Calculated properties

| formula | symmetry | functional | remark | result | experiment |
|---|---|---|---|---|---|
| ZrW2TaSi4 | Pm | SevenNet-l3i5 (machine-learned potential) | - | G$_{H}$ 62.28 GPa; E$_{Hill}$ 169.8 GPa | - |
| Cd4 S1 Se1 Te2 | Pm | Stillinger-Weber (force field) | - | G$_{H}$ 25.29 GPa; E$_{Hill}$ 64.58 GPa; isotropic Poisson ratio (VRH) 0.277; polycrystalline longitudinal elastic wave velocity v$_{l}$ 3.806 km/s; aggregate shear-wave velocity V$_{S}$ 2.114 km/s; Debye temperature from elastic wave velocities 225.8 K | - |
| GaAlCO | P3m1 | MACE-MPA-0 (machine-learned potential) | doubtful: it relaxed to a cell whose proportions differ from the given one's by over 8% | G$_{H}$ 47.56 GPa; E$_{Hill}$ 125.0 GPa; elastic constant C$_{11}$ 254.0 GPa; elastic constant C$_{12}$ 131.1 GPa; elastic constant C$_{13}$ 73.33 GPa; elastic constant C$_{33}$ 98.94 GPa | - |
| ZnTe | P6422 | LDA | - | G$_{H}$ 31.62 GPa; E$_{Hill}$ 80.80 GPa; relative energy vs. the sphalerite-type polymorph 139.9 meV/atom; isotropic Poisson ratio (VRH) 0.278; polycrystalline longitudinal elastic wave velocity v$_{l}$ 3.978 km/s | ZnTe (F-43m): shear modulus 23.4 GPa, Poisson's ratio 0.3 (isotropic average of measured elastic constants), longitudinal speed of sound 3.8 km/s (298 K); ZnTe (zincblende, F-43m): Young's modulus 64 GPa (isotropic polycrystal average) |
| CaPbTi2O6 | Pmm2 | MACE-MPA-0 (machine-learned potential) | - | G$_{H}$ 41.97 GPa; E$_{Hill}$ 106.8 GPa; isotropic Poisson ratio (VRH) 0.272; polycrystalline longitudinal elastic wave velocity v$_{l}$ 5.035 km/s; aggregate shear-wave velocity V$_{S}$ 2.818 km/s; Debye temperature from elastic wave velocities 389.4 K | - |
| Al5P4As | Cm | PET-OMAD-S (machine-learned potential) | - | G$_{H}$ 41.22 GPa; E$_{Hill}$ 105.4 GPa; isotropic Poisson ratio (VRH) 0.279; empirical Vickers hardness estimate 6.224 GPa; polycrystalline longitudinal elastic wave velocity v$_{l}$ 7.122 km/s; aggregate shear-wave velocity V$_{S}$ 3.944 km/s | - |
| Ge1 Ni1 Pd1 | P6$_{3}$/mmc | SevenNet-l3i5 (machine-learned potential) | - | G$_{H}$ 36.27 GPa; E$_{Hill}$ 101.1 GPa; elastic constant C$_{11}$ 248.3 GPa; elastic constant C$_{12}$ 169.7 GPa; elastic constant C$_{13}$ 119.3 GPa; elastic constant C$_{33}$ 168.8 GPa | - |
| IrBiS | Pmn21 | PET-MAD-S 1.6 (machine-learned potential) | - | G$_{H}$ 73.82 GPa; E$_{Hill}$ 185.8 GPa; isotropic Poisson ratio (VRH) 0.259; polycrystalline longitudinal elastic wave velocity v$_{l}$ 4.415 km/s; aggregate shear-wave velocity V$_{S}$ 2.519 km/s; Debye temperature from elastic wave velocities 304.0 K | - |
| Al3 As2 P1 | P3m1 | GFN1-xTB (tight binding) | - | G$_{H}$ 31.25 GPa; E$_{Hill}$ 81.40 GPa; elastic constant C$_{11}$ 118.2 GPa; elastic constant C$_{12}$ 48.39 GPa; elastic constant C$_{13}$ 39.78 GPa; elastic constant C$_{33}$ 125.6 GPa | - |
| defect chalcopyrite CdGa2S4 | I-4 | PET-OMAD-S (machine-learned potential) | - | G$_{H}$ 22.51 GPa; E$_{Hill}$ 56.82 GPa; elastic constant C$_{11}$ 59.41 GPa; elastic constant C$_{12}$ 26.12 GPa; elastic constant C$_{13}$ 32.74 GPa; elastic constant C$_{33}$ 56.63 GPa | - |
| In2 P1 Sb1 | P$\bar{4}$m2 | LDA | - | G$_{H}$ 26.22 GPa; E$_{Hill}$ 68.21 GPa; elastic constant C$_{11}$ 98.15 GPa; elastic constant C$_{12}$ 28.65 GPa; elastic constant C$_{13}$ 44.69 GPa; elastic constant C$_{33}$ 81.07 GPa | - |
| rock-salt yttrium monosulfide | Fm$\bar{3}$m | PET-MAD-S 1.6 (machine-learned potential) | - | G$_{H}$ 41.72 GPa; E$_{Hill}$ 108.9 GPa; elastic constant C$_{11}$ 225.3 GPa; elastic constant C$_{12}$ 27.30 GPa; elastic constant C$_{44}$ 21.30 GPa; isotropic Poisson ratio (VRH) 0.305 | shear modulus 48.88 GPa (NaCl type, polycrystal), Young's modulus 125.5 GPa (single crystal, isotropic average of ultrasonic single-crystal elastic constants), C11 250 GPa, C12 20 GPa, C44 30 GPa, Poisson's ratio 0.284 (NaCl type, polycrystal) |